Simulation summary

Q: What does SevenNet-l3i5 (machine-learned potential) give for hcp Lu?
A: The volume is 29.5 Å³ per atom.
When Lu (P63/mmc) is measured, the volume is 29.50 Å³/atom (diffraction).

Task: estimate the DFT-r2SCAN result for Al3B4N6As (space group R3m) ((0001) biaxial strain, ε = +0.8%).
Answer: computed band gap 0.00 eV

Task: estimate the SevenNet-0 (machine-learned potential) result for UK2F6 (space group P-62m) (remark: without LO-TO splitting).
Answer: top optical phonon 420 cm⁻¹

Task: estimate the TM result for TlRb2Cl5 (space group I4mm).
Answer: volume 32.8 Å³ per atom

Task: estimate the DFT (LDA) result for Ta6C (space group P-31m).
Answer: lowest optical phonon at the zone centre (negative if imaginary) 21.53 cm⁻¹

Task: estimate the PBEsol+DMFT result for RhIr5Ta2 (space group Amm2).
Answer: largest lasting moment of a d shell in the paramagnet 0.053 μB, largest instantaneous moment of a d shell 1.258 μB and mass enhancement of the quasiparticles 1.019

Task: estimate the HSE06+D3(BJ) result for C4H6N4O3Se2 (space group P-1) (on the lattice of C4H6N4O3S2).
Answer: computed smallest direct gap 4.218 eV and hole mass (harmonic mean over directions) 3.933 m_e

Q: What does PET-OMAD-S (machine-learned potential) give for InNb8 (space group I4/mmm)?
A: The energy of formation is 0.03 eV per atom.

Task: estimate the DFT-r2SCAN result for Hf4WC5 (space group R3m).
Answer: volume 15.0 Å³ per atom

Q: What does DFT-r2SCAN give for In5Pd2Zr (space group I4/mmm) (remark: doubtful: it includes the strain energy of another functional's geometry)?
A: The energy of formation is -0.46 eV per atom.

Task: estimate the DFT-r2SCAN result for Ba4AsI5 (space group Immm).
Answer: energy of formation -2.04 eV per atom

Task: estimate the PBEsol+DMFT result for Mn3Si (space group Fm-3m) (+1% [111] uniaxial strain).
Answer: largest lasting moment of a d shell in the paramagnet 2.249 μB and largest instantaneous moment of a d shell 2.716 μB

Task: estimate the PET-OMAD-S (machine-learned potential) result for PbSi6CGe6 (space group Cm) ((001) biaxial strain, ε = +0.5%).
Answer: volume 20.3 Å³ per atom

Task: estimate the DFT-r2SCAN result for BaYPdNiO5 (space group P4mm).
Answer: density of states within about 0.2 eV of the Fermi level 0.284 states/eV per atom

Task: estimate the DFT-r2SCAN result for CoNbNO (space group P4/nmm).
Answer: density of states within about 0.2 eV of the Fermi level 0.371 states/eV per atom

Task: estimate the DFT-HSE06 result for Bi2CdMgNaK (space group Pmm2).
Answer: computed band gap 0.18 eV

Q: What does DFT-PBEsol give for CsTmS2 (space group R-3m) (-1% biaxial strain in the (0001) plane)?
A: The lattice constant a is 3.984 Å, the lattice constant c is 23.75 Å, the density is 5.585 g/cm³, the mean distance to the nearest neighbour is 2.886 Å, the shortest distance from Cs to its first shell of neighbours is 3.417 Å and the longest distance from Cs to its first shell of neighbours is 3.417 Å.
When unstrained CsTmS2 (R-3m) is measured, a = 4.022, c = 23.941 Å.

Task: estimate the DD-RSH-CAM result for Ga6PAs5 (space group C2) (+3% [100] uniaxial strain).
Answer: computed band gap 1.33 eV

Task: estimate the PET-OMat-S (machine-learned potential) result for La3CuPbSe7 (space group P63).
Answer: elastic constant C44 22.02 GPa, Poisson's ratio (Hill average) 0.307, longitudinal speed of sound in a polycrystal 3.268 km/s, transverse speed of sound in a polycrystal 1.724 km/s and elastic Debye temperature 191.1 K

Q: What does LAK give for Ge2H6O2S (space group Cmcm)?
A: The hole mass (harmonic mean over directions) is 1.463 m_e.

Q: What does DFT-r2SCAN give for Ag4Co2Ni5 (space group Cm)?
A: The density of states within about 0.4 eV of the Fermi level is 0.852 states/eV per atom, the spin polarisation near the Fermi level is -65.34 % and the largest spin moment on one atom is 2.115 μB.

Task: estimate the WC result for AuPt5 (space group P4/mmm).
Answer: computed band gap 0.00 eV

Q: What does optB88-vdW give for BiZr2Y2Sb (space group I4mm) (remark: doubtful: it includes the strain energy of another functional's geometry)?
A: The energy relative to the Cmcm order is -2.410 meV/atom.

Q: What does mBEEF give for Ge3SSe3Te2 (space group P3m1) (-2.4% biaxial strain in the (0001) plane)?
A: The density of states within about 0.2 eV of the Fermi level is 0.502 states/eV per atom.